Formula & Symmetry & System & Theory & Remark & Calculated electronic band gap [eV] & observed \\
\hline
monoclinic CsHSO₄ & - & (100)-plane biaxial strain: -1% & PBE & - & 5.42 & - \\
tetragonal Cu₃Se₂ & P4̄2₁m, tetragonal & (001) biaxial strain, ε_∥ = +2%, ε_⊥ = 0 & PBE & - & 0.00 & - \\
monoclinic W₂Mo₂S₃Te₅ & Pm, monoclinic & - & HSE06 & doubtful: the step to a band edge, which was taken from another method's bands, may not hold here & 0.63 & - \\
anatase HfO₂ & - & (001) biaxial strain, ε_∥ = +1%, ε_⊥ = 0 & vdW-DF & - & 4.28 & unstrained HfO2 (phase not stated): band gap 5.8 eV (approximate value) \\
Cu2O & Pn-3m & - & GW (G0W0 from PBEsol) & - & 1.31 & band gap 2.1 eV (298 K) \\
orthorhombic GaAlPSb & Pmm2, orthorhombic & - & GW (G0W0 from PBE) & doubtful: the step to a band edge, which was taken from another method's bands, may not hold here & 0.93 & - \\
orthorhombic Sn₆O₅Se & Amm2, orthorhombic & - & rev-vdW-DF2 & - & 0.36 & - \\
Sc2Ta2GaAs & F222 & +1.6% biaxial strain in the (010) plane & PBE & - & 0.00 & - \\
monoclinic La₂Ir₂Ga₃Sb₃ & Cm, monoclinic & (001)-plane biaxial strain: +2% & rSCAN & - & 0.00 & - \\
Cs2CdS2O6 & R-3m & - & LDA & - & 3.44 & - \\
monoclinic WSTe & Cm, monoclinic & -2.4% axial strain along [100] at fixed cross-section & PBE+D3(BJ) & - & 0.79 & - \\
hexagonal AlB₂As₃ & P6̄m2, hexagonal & - & HSE06 & - & 0.00 & - \\
LiAsO3 & R-3c & - & RPBE & - & 2.58 & - \\
ZrSiO4 & F-43m & on the lattice of GeSiO4 & PW91 & - & 5.28 & unstrained ZrSiO4 (body-centred tetragonal, I41/amd): band gap 6.5 eV (approximate) \\
CuPt-ordered Ga2PAs & R3m & +2% uniaxial strain along [11-20], other dimensions held & revPBE+D3(BJ) & - & 0.55 & unstrained Ga2PAs (alloy, F-43m): band gap 2.0 eV (300 K) \\
Sc2InGaO6 & P-6m2 & - & HSE06 & - & 3.98 & - \\
ScAl3N4 & Pm-3m & - & HSEsol & - & 3.33 & - \\
Ta3AlC2 & P63/mmc & +1.2% biaxial strain in the (0001) plane & PBE & - & 0.00 & - \\
tetragonal FeNbO₄ & I4̄m2, tetragonal & - & PBEsol & not the ground state & 0.00 & FeNbO4 (phase not stated): optical gap 2.05 eV (indirect, photoelectrolysis quantum efficiency) \\
tetragonal Li₂FeCoP₂ & P4̄m2, tetragonal & (001)-plane biaxial strain: -1% & r2SCAN+rVV10 & - & 0.00 & - \\
2H-WS₂ & - & (0001) biaxial strain, ε_∥ = +3%, ε_⊥ = 0 & optB88-vdW & - & 0.62 & unstrained WS2 (P63/mmc): band gap 1.35 eV (indirect, bulk) \\
monoclinic HfZr₃O₈ & Pm, monoclinic & - & LDA & - & 4.21 & - \\
monoclinic GaAlO₃ & Cm, monoclinic & - & PBE & - & 3.15 & GaAlO3 (alloy, R-3c): band gap 6.45 eV (film, XPS energy-loss onset) \\
VS2 & - & sheet, -0.75% uniaxial strain along a shortest lattice vector & LDA & - & 0.00 & - \\
trigonal MgZn₃O₄ & P3m1, trigonal & (0001)-plane biaxial strain: -2.4% & PBE0+D3(BJ) & - & 3.53 & Mg0.25Zn0.75O (alloy, wurtzite, P63mc): band gap 3.8 eV (film, 300 K, optical absorption) \\
TiS₂ & - & two-dimensional crystal & RPBE & - & 0.19 & - \\
TiO2 & P3221 & -1.5% biaxial strain in the (0001) plane & PBEsol0 & - & 5.81 & unstrained TiO2 (phase not stated): band gap 3.2 eV \\
orthorhombic Sc₄Ru₂InAl & Pmmm, orthorhombic & - & LAK & - & 0.00 & - \\
tetragonal MgSn₃O₄ & P4mm, tetragonal & under 3 GPa & PBE & - & 0.44 & - \\
CLYC (Cs₂LiYCl₆) & - & - & r²SCAN & - & 5.46 & band gap 7.5 eV (estimate from optical spectroscopy) \\
trigonal SnMoS₂Te₂ & P3m1, trigonal & - & r2SCAN+rVV10 & - & 0.00 & - \\
trigonal HfSiO₄ & P321, trigonal & - & LDA & - & 4.43 & HfSiO4 (amorphous): band gap 6.0 eV \\